DFT results

We ran DFT-PBE on Al1 Cr4 Cu1 S8 [F-43m, cubic] and found that its highest spin magnetic moment among all atomic sites is 2.899 Bohr magnetons. As measured, it has an ordered moment of 2.2 μB (for Cr, 2 K, powder neutron diffraction). When ilmenite-type MnGeO3 [R-3, rhombohedral] is calculated with mBJ, the highest spin magnetic moment among all atomic sites is 4.595 Bohr magnetons. In the lab, it shows an ordered moment of 4.6 μB (for Mn, 4.2 K, time-of-flight neutron powder diffraction). We ran PW91 on ilmenite-type CoTiO3 and found that its highest spin magnetic moment among all atomic sites is 2.566 Bohr magnetons. In the lab, it shows an ordered moment of 3.08 μB (for Co, at 1.5 K, by neutron diffraction, on a powder). We ran DFT-PBEsol on Mn incorporated on the Cu sublattice in Cu2 O1 [P42/nnm, tetragonal] (-1.5% biaxial strain in the (001) plane, 1/16 doping) (remark: doubtful) and found that its highest spin magnetic moment among all atomic sites is 3.175 Bohr magnetons. We ran rSCAN on In incorporated on the Ti sublattice in rhombohedral BaTiO3 (on 1 of 7 sublattice sites) and found that its highest spin magnetic moment among all atomic sites is 0.069 Bohr magnetons. When Eu1 P2 Zn2 [P-3m1, trigonal] is calculated with DFT-PBEsol, the highest spin magnetic moment among all atomic sites is 6.678 Bohr magnetons. When K2NaCoF6 [F-43m] is calculated with MS2, the highest spin magnetic moment among all atomic sites is 3.204 Bohr magnetons. When a K1 Se2 Ti1(11-20) slab [R3m, rhombohedral] (thickness t = 7.5 Å) is calculated with DFT-PBE, the highest spin magnetic moment among all atomic sites is 1.075 Bohr magnetons. We ran DFT-PBEsol on NiPtF6 [R-3] and found that its highest spin magnetic moment among all atomic sites is 1.630 Bohr magnetons. We ran DFT-HSE06 on Ag2Cr3Se4S2Te [P3] and found that its highest spin magnetic moment among all atomic sites is 1.675 Bohr magnetons. When Ge2 O8 Ru1 Ti1 [Imm2, orthorhombic] is calculated with DFT-PBEsol, the highest spin magnetic moment among all atomic sites is 1.056 Bohr magnetons and the energy of mixing ΔE_mix (reference states: TiRu3O8 and TiGe3O8, both in space group Immm) is 25.82 meV/atom. We ran DFT-HSE06 on 1T-VTe2 [P-3m1] and found that its highest spin magnetic moment among all atomic sites is 1.813 Bohr magnetons. When a nanosheet of Cr1 Ge2 Te6 W1 [R3, rhombohedral] (1L) is calculated with PBE+D3(BJ), the highest spin magnetic moment among all atomic sites is 2.769 Bohr magnetons. When Cr1 Cs1 S2 [R-3m, rhombohedral] is calculated with DFT-PBEsol, the highest spin magnetic moment among all atomic sites is 2.731 Bohr magnetons. We ran DFT-PBEsol on a neutral vacancy on the Ga sublattice (site 2 of 2) in Ga2 Nb1 O8 Sb1 [Cm, monoclinic] (36-atom supercell) and found that its highest spin magnetic moment among all atomic sites is 0.821 Bohr magnetons. When double perovskite LiLa2RuO6 is calculated with r2SCAN+D3(BJ)-ATM (remark: not the ground state), the highest spin magnetic moment among all atomic sites is 1.581 Bohr magnetons. Experimentally, it has an ordered moment of 2.2 μB (for Ru, give or take 0.2, by neutron diffraction). When Pt incorporated on the Ni sublattice (next to 4 Ni) in tau-Ni23B6 (on 1 of 23 sublattice sites) is calculated with optB88-vdW, the highest spin magnetic moment among all atomic sites is 0.407 Bohr magnetons. We ran r2SCAN+rVV10 on hexagonal Gd2O3 [P-3m1, trigonal] and found that its highest spin magnetic moment among all atomic sites is 6.751 Bohr magnetons. When a neutral vacancy on the Ge sublattice (site 3 of 3) in Ge3 N8 Si2 Sn1 [Pm, monoclinic] (28-atom supercell) is calculated with DFT-r2SCAN (remark: doubtful), the highest spin magnetic moment among all atomic sites is 0.702 Bohr magnetons. When Gd1 In1 N2 [R-3m, rhombohedral] is calculated with DFT-PBE, the highest spin magnetic moment among all atomic sites is 6.754 Bohr magnetons and the direction-averaged hole mass m_h (harmonic mean) is 0.606 mₑ. We ran DFT-PBE on the (100) surface of LiMnAsO4 [I-4] (7.5 Å film) and found that its highest spin magnetic moment among all atomic sites is 4.418 Bohr magnetons. When Al1 O4 V2 [I41/amd, tetragonal] is calculated with DFT-r2SCAN, the highest spin magnetic moment among all atomic sites is 1.783 Bohr magnetons. We ran WC on Sb incorporated on the Se sublattice (site 3 of 5) in a sheet of S1 Se5 Sn3 (on 1 of 15 sublattice sites) and found that its highest spin magnetic moment among all atomic sites is 0.131 Bohr magnetons. We ran DFT-PBE on a neutral vacancy on the As sublattice in Al3 As2 P1 [Imm2, orthorhombic] (30-atom supercell) and found that its highest spin magnetic moment among all atomic sites is 0.059 Bohr magnetons. When LaFe4Sb12 [Im-3] is calculated with DFT-r2SCAN, the highest spin magnetic moment among all atomic sites is 0.530 Bohr magnetons. When a nanosheet of tolbachite (CuCl2) (thickness of 2 layers) is calculated with PBE+D3(BJ), the highest spin magnetic moment among all atomic sites is 0.510 Bohr magnetons. When a nanosheet of Br2 Ni1 [R-3m, rhombohedral] (thickness of 4 layers) is calculated with PBE+D3(BJ), the highest spin magnetic moment among all atomic sites is 1.369 Bohr magnetons. We ran PBEsol+U on HfVO4 [Pmn21] and found that its highest spin magnetic moment among all atomic sites is 1.076 Bohr magnetons. When a neutral vacancy on the Ga sublattice in Ga1 In1 N4 Sc2 [Cmmm, orthorhombic] (32-atom supercell) is calculated with mBJ, the highest spin magnetic moment among all atomic sites is 0.326 Bohr magnetons. We ran optB88-vdW on Nb1 S8 V1 W2 [Pmm2, orthorhombic] (remark: doubtful) and found that its highest spin magnetic moment among all atomic sites is 0.000 Bohr magnetons. When a neutral vacancy on the Ga sublattice in F3 Ga1 [R-3c, rhombohedral] (32-atom supercell) is calculated with DFT-PBE, the highest spin magnetic moment among all atomic sites is 0.485 Bohr magnetons. We ran AM05 on Ag1 Cr1 Se2 [R3m, rhombohedral] (biaxially strained by +1% in the (0001) plane) and found that its highest spin magnetic moment among all atomic sites is 3.222 Bohr magnetons. As measured, unstrained Ag1 Cr1 Se2 (layered R3m, ordered Ag) has an ordered moment of 2.58 μB (for Cr, 1.5 K, neutron powder diffraction).